Computed values

Co<sub>4</sub>Fe<sub>5</sub>Ni (P4/mmm, tetragonal), using the Fe<sub>5</sub>Co<sub>4</sub>Pt cell parameters
functional: DFT (PBEsol)
net magnetic moment μ: 2.12 μB per atom
observed: unstrained Co4Fe5Ni (alloy, Im-3m): saturation moment per atom = 2.126 μB (300 K, VSM saturation at room temperature)

CdCrO<sub>6</sub>Sr<sub>3</sub> (R-3c, rhombohedral)
functional: DFT (r2SCAN)
net magnetic moment μ: 0.00 μB per atom

β-NiZn (Pm-3m, cubic), using the NiMn cell parameters
functional: DFT (PBEsol)
net magnetic moment μ: 0.00 μB per atom

Ga<sub>2</sub>MnO<sub>6</sub>Si (P-6m2, hexagonal)
functional: MS2
net magnetic moment μ: 0.47 μB per atom